First-principles data

Within r²SCAN, tetragonal Be15CdP32Sn16 in P-4, #81 is found to have a volume of 20 Å³/atom. Within r²SCAN, HfTi3N in C2/m is found to have a volume of 16 Å³/atom. monoclinic AgHg2InS4 in Cm, #8 was studied in r2SCAN+rVV10, where its volume equals 25 Å³/atom. orthorhombic CuHg2InS4 in Pmn21, #31 was studied in r2SCAN+rVV10, where its volume equals 23 Å³/atom. Within r2SCAN+rVV10, orthorhombic CdK2Te2 in Ibam, #72 is found to have a volume of 37 Å³/atom. monoclinic Ag8Sn3 in C2/m, #12 was studied in r²SCAN, where its volume equals 19 Å³/atom. Within r²SCAN, rhombohedral B2Fe7Sc3 in R-3m, #166 is found to have a volume of 13 Å³/atom. Within r²SCAN, orthorhombic CoHf24N24Ta24 in Fmm2, #42 (no spin) is found to have a volume of 14 Å³/atom. hexagonal GeHgSr in P63mc, #186 was studied in r²SCAN, where its volume equals 27 Å³/atom. In experiments on NdO4V (I41/amd), the volume is 14.39 Å³/atom (diffraction). Within HSE06, zircon-type NdO4V is found to have a volume of 14 Å³/atom. As measured, S3SnZr (Pnma) has a volume of 23.63 Å³/atom (295 K, diffraction). orthorhombic S3SnZr in Pnma, #62 was studied in r2SCAN+rVV10, where its volume equals 24 Å³/atom. Sn2Sb2Se5 in Pnma was studied in r2SCAN+rVV10, where its volume equals 27 Å³/atom. rhombohedral La4S3Te in R-3m, #166 was studied in r²SCAN, where its volume equals 28 Å³/atom. triclinic Cu13Ge2 in P-1, #2 was studied in r²SCAN, where its volume equals 12 Å³/atom. NbCu3 in Pmmn was studied in r²SCAN, where its volume equals 13 Å³/atom. monoclinic Ca2MnO6Zr in P21/c, #14 was studied in r2SCAN+U, where its volume equals 12 Å³/atom. Within r2SCAN+rVV10, triclinic Br2Cl2Te2 in P1, #1 is found to have a volume of 31 Å³/atom. In experiments on B4Y (P4/mbm), the volume is 10.16 Å³/atom (diffraction). tetragonal B4Y in P4/mbm, #127 was studied in r²SCAN, where its volume equals 10 Å³/atom. Ac2SnTe in P4/mmm was studied in r²SCAN, where its volume equals 39 Å³/atom. Within PBEsol, tetragonal Sc2Tc in I4/mmm, #139 is found to have a volume of 19 Å³/atom. Within r²SCAN, monoclinic B6La4O15 in C2/c, #15 is found to have a volume of 11 Å³/atom. Within HSE06+D3, orthorhombic Ga4HgSb4Te in Pmn21, #31 is found to have a volume of 29 Å³/atom. M-type hexaferrite Fe12LaO19 was studied in r2SCAN+U, where its volume equals 11 Å³/atom. monoclinic GaN48Ta24Y7 in Cm, #8 was studied in r2SCANh, where its volume equals 11 Å³/atom. orthorhombic Si3Y2Zn in Fddd, #70 was studied in r²SCAN, where its volume equals 19 Å³/atom. Within r²SCAN, rhombohedral F6PdZr in R-3, #148 is found to have a volume of 15 Å³/atom. tetragonal GaLa5Sn2 in I4/mcm, #140 was studied in r²SCAN, where its volume equals 33 Å³/atom. Within vdW-DF-cx, HfTa2Te6 in P-31m is found to have a volume of 27 Å³/atom. As measured, Li (Im-3m) has a volume of 21.61 Å³/atom (293 K, diffraction). bcc Li was studied in r²SCAN, where its volume equals 21 Å³/atom. Within r2SCAN+rVV10, cubic Hf3N4Sc in Pm-3m, #221 is found to have a volume of 11 Å³/atom. La2AsS in R-3m was studied in r2SCAN+rVV10, where its volume equals 27 Å³/atom. Within r2SCAN+rVV10, SmTaB4 in P6/mmm is found to have a volume of 11 Å³/atom.